DFT results

Crystal, Symmetry, Case, Functional, Result, expt.
SrCa2N2, "C2/m, No. 12", (1 0 0) face, r²SCAN, E_surf 0.65 J/m2, -
HgSe (mercuric selenide), "C2/c, No. 15", -, r²SCAN+rVV10, mean atomic volume 26.8 Å3/atom, HgSe (F-43m): volume = 27.98 Å³/atom (diffraction)
Zr5Si3O, P63/mcm, -, r²SCAN, calculated density 6.10 g/cm^3; energy above the convex hull of competing phases 7 meV/atom; cohesive energy Ec 6.42 eV per atom; DOS at EF 0.45 per eV per atom, -
KFeO2, C2/c, -, r²SCAN+U, formation enthalpy -1.63 eV per atom, "KFeO2 (Pbca): formation enthalpy = -691 kJ/mol (298 K, thermochemical tables)"
La3Fe5O12 garnet, -, -, r²SCAN+U, formation enthalpy -2.54 eV per atom, -
AgHf3Ti6S18, "P-3m1, No. 164", -, r²SCAN, net magnetic moment μ 0.00 μ_B/atom, -
orthorhombic antiperovskite Ba3SiO, -, -, r²SCAN+rVV10, ⟨γ⟩_Wulff 0.61 J/m2; fraction of the Wulff shape covered by the predominant {hkl} family 62 %; Wulff shape flatness 1.03; elongation of the equilibrium crystal shape 1.03; sphericity (Wulff construction) 0.92; formation energy of a 5 nm nanoparticle -1.296 eV per atom, -
Ir2ZrAl, "P4/mmm, No. 123", -, r²SCAN, rigidity modulus 102 GPa; modulus of elasticity in tension 265 GPa, -
Ag6GeO4(SO4), I41/amd, -, r²SCAN, elongation of the equilibrium crystal shape 1.45; Wulff shape flatness 1; fraction of the Wulff shape covered by the predominant {hkl} family 53 %; ⟨γ⟩_Wulff 0.53 J/m2; formation energy of a 5 nm nanoparticle -0.796 eV per atom; sphericity (Wulff construction) 0.91, -
Ru5ZnAl7, "Cmmm, No. 65", -, r²SCAN, rigidity modulus 106 GPa; modulus of elasticity in tension 266 GPa, -
HfVO4F, "P4/n, No. 85", -, r²SCAN+rVV10, formation enthalpy -3.22 eV per atom, -
BaCa5YBi2AlO6, "Cmcm, No. 63", -, r²SCAN, net magnetic moment μ 0.00 μ_B/atom, -